AlNZr<sub>2</sub> MAX phase / PBE / lattice constant a: 3.253 Å / lattice constant c: 14.41 Å
zinc-blende BeSe [F-43m] / PBEsol / mean electronic relative permittivity: 6.120 / long-wavelength refractive index (mean over directions): 2.474 / birefringence (extraordinary less ordinary index): 0.000 [experimental value: electronic permittivity 6.1]
Cu<sub>2</sub>InLa, (110) film, approximately 7 Å thick, with Pd on the outermost In sites / PW91 / computed band gap: 0.0 eV
MnFe2Co [P3m1] / PET-OMat-S (machine-learned potential) / formation energy: 0.0 eV/atom
ilmenite-type zinc metatitanate [R-3], (0001)-oriented surface, film 4.6 angstroms in thickness / r²SCAN (remark: doubtful: it includes the strain energy of another functional's geometry) / surface energy: 0.8 J/m2
chalcopyrite CuInS2 [I-42d], (110) surface, 3.9 Å film / PBEsol / computed smallest direct gap: 1.400 eV [experimental value: bulk CuInS2 (I-42d): band gap 1.53 eV (bulk)]
ScAuGe [P4/nmm], (100) surface, 7.1 Å film / PBE / work function: 3.7 eV
GeN<sub>2</sub>Sn [Ima2] / LDA / volume: 13 Å³/atom
molybdenum disulphide, Fe substitutional on Mo in a sheet, 1-in-12 replacement / PBE+U / net spin moment of the cell: 2 μB / largest spin moment on one atom: 2.518 μB
SeTe [P4/mmm] / optB88-vdW / volume: 29 Å³/atom
CaCu<sub>3</sub>Zn<sub>2</sub> [Cmmm] / vdW-DF-cx / volume: 16 Å³/atom
Ca<sub>3</sub>GeO [Imma], neutral H in an interstitial position, 30-atom supercell / PBEsol (remark: doubtful) / net spin moment of the cell: 0.220 μB / largest spin moment on one atom: 0.020 μB
MgZn3O4 [P3m1], Sn substituting for Zn (site 1 of 6), 16.7% Sn / HSE06 / computed widest gap near the Fermi level: 0.214 eV / computed gap between filled and empty levels: 0.214 eV [experimental value: Mg0.25Zn0.75O (alloy, wurtzite, P63mc): band gap 3.8 eV (film, 300 K, optical absorption)]
WMoB2 [I-4m2], (100) surface, 7.8 Å film / PBEsol / mean distance to the nearest neighbour: 2.049 Å / distance between the film's outermost nuclei: 6.265 Å / shortest distance between two atoms: 1.796 Å
Hf<sub>3</sub>O<sub>8</sub>Zr [Pmm2] / r2SCAN+D3(BJ)-ATM / computed widest gap near the Fermi level: 5.019 eV / computed gap between filled and empty levels: 5.019 eV
Cd3ZnTeS3 [R3m] / r²SCAN / highest zone-centre vibration of the computed cell: 274.9 cm⁻¹ / energy of mixing from Cd3ZnTe4 and Cd3ZnS4 in the P-43m structure: 35.17 meV/atom
Hf3Ti2N5 [C2/m], (100) surface, 4.5 Å film / PBE / density of states within about 0.2 eV of the Fermi level: 0.520 states/eV per atom
β-NaFeO2-type magnesium silicon nitride, (0 1 0)-oriented surface, film 9.7 angstroms in thickness / HSE06 / electron affinity: 2.2 eV
NaLi7O4 [P-43m], Ag substituting for Na, 1 in 4 / PBE / computed widest gap near the Fermi level: 3.408 eV / computed gap between filled and empty levels: 3.408 eV
magnesium fluoride [Imma], neutral F self-interstitial, 24-atom cell, F-rich growth conditions / PBE / formation energy: 0.2 eV
MgCdSSe [R3m] / PBE / mean electronic relative permittivity: 5.348 / long-wavelength refractive index (mean over directions): 2.312
CoPt<sub>3</sub>Si<sub>4</sub> [P2<sub>1</sub>/m] / PBEsol / density of states within about 0.4 eV of the Fermi level: 0.251 states/eV per atom
Ni3Fe [Pmmn], (100) surface, 6.0 Å film / EAM (force field) / surface energy: 1.6 J/m2
antimony(III) telluride [Pnma] / LDA / volume: 32 Å³/atom [experimental value: Sb2Te3 (R-3m): volume 31.97 Å³/atom (302 K, diffraction)]